How well do first-principles methods describe C16H20CoO10 (P-1)?

Volume: calculated: r2SCAN+rVV10 8.43 Å³/atom | lab: 9.00 Å³/atom (293 K, diffraction)